Calculated properties

With PBEsol, we obtain for orthorhombic Sr2Ca2Al6O13 in Fmm2, No. 42 a mean distance from Sr to its 4 nearest neighbours of 2.408 Å.
With PBE, we obtain for the (11-20) face of rhombohedral CoAuIn4 in R-3m, No. 166 (slab thickness = 9.1 Å) a density of states within about 0.2 eV of the Fermi level of 0.696 states/eV per atom.
With PBE+U, we obtain for the (010) face of monoclinic ScCu3In2O6 in C2/m, No. 12 (slab thickness = 9.8 Å) (remark: doubtful: it includes the strain energy of another functional's geometry) a surface energy of 0.94 J/m2.
Calculations on trigonal K3S2O in P3, No. 143 with PBE+D2 yield a calculated band gap of 1.39 eV.
With revPBE+D3(BJ), we obtain for triclinic MgGeO3 in P1, No. 1 a calculated gap between filled and empty levels of 0.028 eV.
With PBEsol, we obtain for the point defect Cl_O in rutile SnO2 in P42/mnm, No. 136 (1 out of 16) a substitution energy of 3.23 eV.
With PBEsol, we obtain for the (11-20) face of trigonal TiV3Al2C2 in P3m1, No. 156 (slab thickness = 4.4 Å) a work function of 3.97 eV.
With PBEsol, we obtain for the neutral point defect V_Ge (site 2 of 2) in monoclinic GeSi2N4 in Pm, No. 6 (28-atom host supercell) a mean outward shift of the defect site's first shell of neighbours of -0.002 Å and a largest shift of a host atom of 0.162 Å.
Calculations on the point defect Sb_Sn in a sheet of HfSnS2Se2 (16.7% Sb doping) with PBEsol yield a work function of 6.06 eV.
Calculations on a neutral Pt vacancy in half-Heusler TiPtGe in F-43m (24-atom cell, from the pure elements) with PET-MAD-S 1.6 (machine-learned potential) yield a formation energy of 3.50 eV.
Calculations on demicheleite-(I) (BiSI) with PBE0@PBE yield a calculated smallest direct gap of 3.340 eV. Experimentally, it has a smallest direct gap of 1.63 eV (room-temperature photoluminescence peak).
With MS2, we obtain for orthorhombic WTa in Ama2, No. 40 a calculated band gap of 0.00 eV.
Calculations on the (010) face of orthorhombic MgSiP2 in Pna21, No. 33 (slab thickness = 12.1 Å) with r2SCAN yield a calculated smallest direct gap of 2.032 eV. Experimentally, bulk MgSiP2 (chalcopyrite, I-42d) has a band gap of 2.03 eV (298 K, pseudodirect, E perpendicular to c, photoconductivity).
With PBE, we obtain for a (110) slab of InAs (~13 Å thick, outermost As replaced by P) an electron affinity of 4.38 eV.
Calculations on Cl substituting for S (site 2 of 7) in W4S7Se in P3m1 (3.57% Cl) with HSEsol (remark: doubtful) yield a net spin moment of the cell of 1 μB.
With r2SCAN, we obtain for the (11-20) surface of HfNbC2 in P-6m2 (6.4 Å film) a density of states within about 0.2 eV of the Fermi level of 0.531 states/eV per atom.
Calculations on the (001) face of orthorhombic Al2SiO5 in Cmcm, No. 63 (slab thickness = 4.5 Å) with PBE yield an electron affinity of 2.40 eV.
With HSE06, we obtain for the (010) surface of ZnCd2Hg3S3Te3 in Cm (19.5 Å film) an electron affinity of 4.79 eV.
Calculations on C substituting for N (next to 1 Nb and 5 Ta) in Ta2NbN3 in Cm (5.56% C) with PBE (remark: doubtful) yield a density of states within about 0.4 eV of the Fermi level of 0.158 states/eV per atom.
With PBEsol, we obtain for the (110) surface of Zr2CN in P4/mmm (9.2 Å film) a work function of 3.05 eV.
With LDA, we obtain for the (010) surface of Ni2AlAs in Pmn21 (10.8 Å film) a surface energy of 2.40 J/m2.
With MACE-MPA-0 (machine-learned potential), we obtain for rhombohedral YSc2AlN4 in R3m, No. 160 a bulk modulus of 190 GPa.
Calculations on the (11-20) face of hexagonal ordered Hf0.5Zr0.5N in P-6m2, No. 187 (slab thickness = 7.9 Å) with PBEsol yield a density of states within about 0.2 eV of the Fermi level of 0.536 states/eV per atom.
Calculations on the (0001) face of A7 Sb (slab thickness = 7.4 Å) with PBEsol (remark: doubtful) yield a work function of 4.37 eV. Experiment gives Sb (rhombohedral, R-3m) a work function of 4.6 eV.
Calculations on a neutral Se vacancy in LiCuIn2Se4 in I-4 (32-atom cell) with PBE yield a mean outward shift of the defect site's first shell of neighbours of 0.055 Å and a largest shift of a host atom of 0.689 Å.
With r2SCAN, we obtain for rhombohedral BaNb3O6 in R3m, No. 160 a density of states within about 0.4 eV of the Fermi level of 0.368 states/eV per atom.
Calculations on triclinic HfCl4 in P-1, No. 2 with HSE06@PBE yield a calculated widest gap near the Fermi level of 5.450 eV and a calculated gap between filled and empty levels of 5.450 eV.
With r2SCAN, we obtain for the neutral point defect V_S (next to 3 Ta) in hexagonal WTaS4 in P-6m2, No. 187 (24 atoms per supercell, pure elements as reference) (remark: doubtful: it includes the strain energy of another functional's geometry) a formation energy of 2.70 eV.
Calculations on the (10-10) face of NiAs-type CrSb (slab thickness = 7.0 Å) with PBEsol yield a density of states within about 0.2 eV of the Fermi level of 0.421 states/eV per atom, a spin polarisation near the Fermi level of 66.25 % and a largest spin moment on one atom of 3.157 μB.
Calculations on Zn substituting for Al in In3Al3SbP2As3 in P31m (1 in 9) with PET-OMat-S (machine-learned potential) yield a substitution energy of 0.57 eV.
Calculations on the neutral point defect V_Si in tetragonal WGeSi in I4mm, No. 107 (27-atom host supercell) with LDA yield a density of states within about 0.4 eV of the Fermi level of 0.352 states/eV per atom.
With LDA, we obtain for a neutral Sb vacancy in In3AsSb2 in Cm (under +2.25% of biaxial strain in the (001) plane, 30-atom cell, from the pure elements) (remark: doubtful: it includes the strain energy of another functional's geometry) a formation energy of 2.62 eV.